Calculated properties

As measured, bulk Al2 O3 (α, R-3c) has a band gap of 8.8 eV (300 K). According to HSE06@PBE, an Al2 O3(11-20) slab [R3m] (7.6 Å film) has a calculated band-gap energy of 4.86 eV.
Measurements on bulk Te1 Zn1 (zinc blende, F-43m) find a band gap of 2.25 eV. According to PBE, a Te1 Zn1(110) slab (8.7 Å film) has a calculated band-gap energy of 1.74 eV.
According to PBEsol+D3(BJ), an Au1 Cu1(11-20) slab [P-6m2] (5.7 Å film) has a calculated band-gap energy of 0.00 eV.
At the HSE06@PBE level, a Ge4 S3 Se5(100) slab [C2] (10.2 Å film) shows a calculated band-gap energy of 2.15 eV.
Experimentally, bulk BP (F-43m) has a band gap of 2.1 eV (indirect). According to HSE06, a c-BP(110) slab (20.8 Å film) has a calculated band-gap energy of 1.13 eV.
At the HSE06 level, As2 Sc1 Th1 [P4/mmm] shows a calculated band-gap energy of 0.00 eV.
Experiment gives bulk Cd (P63/mmc) a band gap of 0 eV (a metal, no gap). According to PBEsol, a Cd(100) slab [I4/mmm] (13.4 Å film) has a calculated band-gap energy of 0.00 eV.
According to HSE03, Tl3Br2I [P-6m2] has a calculated band-gap energy of 2.15 eV.
According to HSE06@PBE, an Al1 Ga1 In1 P3(010) slab [Cm] (5.9 Å film) has a calculated band-gap energy of 1.20 eV.
According to PBE, Fe1 In1 S4 Sc1 [Imma] has a calculated band-gap energy of 0.00 eV.
At the LDA level, a freestanding sheet of Ga1 In1 Se1 Te1 [R3m] (3 layers) shows a calculated band-gap energy of 0.57 eV.
According to PBE, O8 Ru3 W1 [P2/m] has a calculated band-gap energy of 0.00 eV.
According to HSE06@PBE, a Ba3 P2 S1 Zn1(110) slab [P4/mmm] (9.9 Å film) has a calculated band-gap energy of 1.16 eV.
At the PBEsol level, Hg2 S5 Zn3 [R3m] shows a calculated band-gap energy of 0.32 eV.
Experimentally, bulk MgO (rock-salt, Fm-3m) has a band gap of 7.8 eV (approximate). According to r2SCAN+rVV10, a wurtzite MgO(10-10) slab [P63mc] (14.3 Å film) has a calculated band-gap energy of 3.44 eV.
Experiment gives bulk CdSe (zincblende, F-43m) a band gap of 1.67 eV. At the MS2 level, the (110) surface of zinc-blende CdSe [F-43m] (4.4 Å film) shows a calculated band-gap energy of 2.14 eV.
At the PBEsol level, the (100) surface of WMoB2 [I-4m2] (7.8 Å film) shows a calculated band-gap energy of 0.00 eV.
According to HSE06, a freestanding sheet of In2 S1 Se1 [P-3m1] (1 layer) has a calculated band-gap energy of 2.56 eV.
Experiment gives S (Fddd) a band gap of 2.6 eV (300 K). According to HSE06@PBE, S [P3121] has a calculated band-gap energy of 2.74 eV.
At the LDA level, a Li1 Na2 Sn1(10-10) slab [P63/mmc] (4.3 Å film) shows a calculated band-gap energy of 0.00 eV.
At the PW91 level, a Fe2 Ni1 Ru1(110) slab [P4/mmm] (8.4 Å film) shows a calculated band-gap energy of 0.00 eV.
At the HSE06@PBE level, a sheet of In3Ga3S2Se4 [Cm] (1 layer) shows a calculated band-gap energy of 2.46 eV.
According to vdW-DF-cx, an Al2 As1 P1(11-20) slab [R3m] (7.9 Å film) has a calculated band-gap energy of 1.23 eV.
At the PBEsol level, a (111) film of Rh (about 11 Å thick, with Au for the outermost Rh) shows a calculated band-gap energy of 0.00 eV.
According to PBE0, Ba1 O6 Pb1 Zr2 [P4/mmm] has a calculated band-gap energy of 5.36 eV.
When O4 Si1 Zr1 (body-centred tetragonal, I41/amd) is measured, the band gap is 6.5 eV (approximate experimental value). According to PBEsol0, O4 Si1 Zr1 [P2] has a calculated band-gap energy of 7.21 eV.
At the PBE level, the (11-20) surface of PbSnSTe [R3m] (6.6 Å film) shows a calculated band-gap energy of 0.46 eV.
According to HSE06@PBE, HfZrSn2S8 [Pm] has a calculated band-gap energy of 1.74 eV.
At the HSE06@PBE level, Al5 As6 Ga1 [Cm] shows a calculated band-gap energy of 1.77 eV.
According to revPBE, an Ir1 Ru1(100) slab [C2/m] (8.8 Å film) has a calculated band-gap energy of 0.00 eV.
At the HSE06 level, Al1 Ga3 In3 N8 Y1 [Pm] shows a calculated band-gap energy of 1.67 eV.
At the PBEsol level, Al2 Ga1 P3 [P3m1] shows a calculated band-gap energy of 1.43 eV.